Simulation summary

At the DFT (PBEsol) level, ordered Ca₀.₅Sr₀.₅HfO₃ (#123) shows a volume of 13.6 Å³ per atom.
According to EAM (force field), Co2PtNi9 (P4/mmm) has a volume of 11.1 Å³ per atom.
According to rVV10, Ba₂Bi₂Te₅ (#164) has a volume of 40.2 Å³ per atom.
According to PET-MAD-S 1.6 (machine-learned potential), Ti₃AlB₂ (#194) has a volume of 13.8 Å³ per atom.
At the DFT (PBE) level, Ba₂AlTaO₆ (#225) shows a volume of 13.0 Å³ per atom.
At the r²SCAN+rVV10 level, ZrTe₃ (#11) shows a volume of 29.6 Å³ per atom. In the lab, it shows a volume of 28.95 Å³/atom (293 K, diffraction).
According to DFT (PBE), FeCoW2O8 (P2) has a volume of 11.2 Å³ per atom.
At the PET-MAD-S 1.6 (machine-learned potential) level, Hg₂PCl (#156) shows a volume of 28.4 Å³ per atom.
According to PET-OMat-S (machine-learned potential), yuanjiangite (AuSn) (+1% equibiaxial strain in (101̄0)) has a volume of 24.0 Å³ per atom. In the lab, unstrained AuSn (P63/mmc) shows a volume of 22.35 Å³/atom (diffraction).
At the DFT (PBEsol) level, ordered Cd₀.₅Zn₀.₅Sc₂O₄ (#216) shows a volume of 12.3 Å³ per atom.
At the DFT (PBE) level, full-Heusler NbFe2Al (Fm-3m) (-0.75% biaxial strain in the (001) plane) shows a volume of 12.8 Å³ per atom.
According to DFT (PBE), orthorhombic BaI₂ (#62) has a volume of 44.3 Å³ per atom. Experiment gives it a volume of 42.18 Å³/atom (diffraction).